Simulation summary

Within r²SCAN, intermetallic HfTi$_5$Bi$_2$ (P4/mmm) is found to have a formation energy of -0.12 eV per atom.
TlAl$_7$Cr$_7$SnSb$_8$O$_{48}$ (C2) was studied in r2SCAN+U, where its formation energy equals -2.17 eV per atom.
Within r2SCAN+rVV10, SnSb2Te4 (R-3m) is found to have a formation energy of -0.18 eV per atom. Measurements on it find a formation enthalpy of -143.6 kJ/mol (powder, 298 K, EMF of concentration cells).
zirconium selenide (Zr$_3$Se) (P4/nmm) was studied in r²SCAN, where its formation energy equals -0.70 eV per atom.
Within HSE, BaMg$_3$Ga$_2$Ge$_2$O$_{10}$Cl$_2$ (P$\bar{1}$) is found to have a formation energy of -2.14 eV per atom.
intermetallic Fe$_3$Co$_9$Al$_4$ (Pm$\bar{3}$m) was studied in r²SCAN, where its formation energy equals -0.36 eV per atom.
Within HSEsol, LiCuCdSiSe$_4$ (I$\bar{4}$) is found to have a formation energy of -0.74 eV per atom.
potassium tantalum telluride (KTaTe$_2$) (P6$_3$/mmc) was studied in r2SCAN+rVV10, where its formation energy equals -0.66 eV per atom.